Calculated properties

According to r2SCAN, Nb2S3 [#11] has an atomic volume of 18.2 Å³/atom.
According to SevenNet-l3i5 (machine-learned potential), Au4BiIn4Sn [#156] (1 + 1 superlattice) has an enthalpy of formation of -0.07 eV atom⁻¹.
In the lab, Nb3Ge (Pm-3n) shows a volume of 17.25 Å³/atom (diffraction). At the HSE06 level, A15 niobium-germanium shows an atomic volume of 16.9 Å³/atom.
According to PBEsol, CoAgPtNiAl4 [Pmmm] (1 + 1 superlattice) has a crystal density of 8.288 g/cm3, an average nearest-neighbour interatomic distance of 2.520 Å, a unit-cell parameter a of 2.878 Å, a unit-cell parameter b of 5.875 Å, a unit-cell parameter c of 6.262 Å and an average distance from Pt to its 14 nearest neighbors of 2.807 Å.
At the TASK level, a two-dimensional crystal of S2SnZn (two layers, parallel, S over a hollow) (remark: doubtful) shows a work function of 2.54 eV.
According to TPSS, CuInPt2 [#139] has a mean density of states in a window of roughly ±0.4 eV centred on EF of 0.286 states/eV per atom.
In the lab, AsSU (P4/nmm) shows a volume of 20.18 Å³/atom (diffraction). At the r2SCAN level, AsSU [#129] shows an atomic volume of 21.3 Å³/atom.
At the LDA level, 1T-tantalum diselenide shows a mean density of states in a window of roughly ±0.4 eV centred on EF of 0.491 states/eV per atom.